## Cu2Se (space group Pn-3m)
HSE06 hybrid DFT results
calculated direct band gap: 2.837 eV
lab value: Cu2Se (fluorite, Fm-3m): band gap 1.2 eV (300 K, direct, uncertain)

## SnSi3 (space group P-6m2)
mBEEF results
remark: doubtful: the gap is so narrow that the bands may be crossed or inverted
calculated direct band gap: 0.079 eV

## AlSc2N3 (space group #71)
GW (G0W0@HSE06) results
calculated direct band gap: 3.175 eV

## BeAg2TiS4 (space group I-42m)
TPSSh results
calculated direct band gap: 2.002 eV

## MgMoO4 (space group Cmcm)
DFT (PBEsol) results
calculated direct band gap: 3.995 eV
lab value: MgMoO4 (C2/m): optical gap 4.97 eV (the energy at which the edge's Urbach tails converge, from 100 to 500 K, by optical absorption, on a single crystal)

## LiKSe (space group #129), at 3 GPa
PBEsol+D3(BJ) results
calculated direct band gap: 3.277 eV

## magnesium tin nitride (MgSnN2) (space group #122)
LAK results
calculated direct band gap: 1.855 eV
lab value: MgSnN2 (alloy, Fm-3m): band gap 2.3 eV

## ordered Si0.4375Ge0.5625 (space group #156), +0.8% uniaxial strain along [0001]
evGW@r2SCAN results
calculated direct band gap: 1.123 eV

## Al2InN3 (space group #119), -3% uniaxial strain along [110]
HLE17 results
calculated direct band gap: 2.099 eV

## K2B2ZrO6 (space group #166)
TASK results
calculated direct band gap: 5.006 eV

## Cd3Sr2O5 (space group #71), on the lattice of Sr2Zn3O5
HISS results
remark: doubtful
calculated direct band gap: 1.631 eV

## ordered Mg0.25Zn0.75S0.5Te0.5 (space group #5), +1.6% uniaxial strain along [100]
GW (G0W0@r2SCAN) results
calculated direct band gap: 2.977 eV

## AlGaSSe2 (space group #9), -1.5% biaxial strain in the (001) plane
OFR2 results
calculated direct band gap: 2.387 eV

## SnHf3O8 (space group #121), +3.6% biaxial strain in the (001) plane
DFT-LDA results
calculated direct band gap: 3.094 eV

## CaS3 (space group Aea2)
HSE06 hybrid DFT results
calculated direct band gap: 1.962 eV
hole effective mass m_h* harmonically averaged over directions: 0.706 m0

## lanthana (La2O3) (space group #167)
HSE06 hybrid DFT results
calculated direct band gap: 5.473 eV
lab value: La2O3 (C-form, Ia-3): optical gap 5.6 eV (film, onset of strong absorption, UV absorption edge)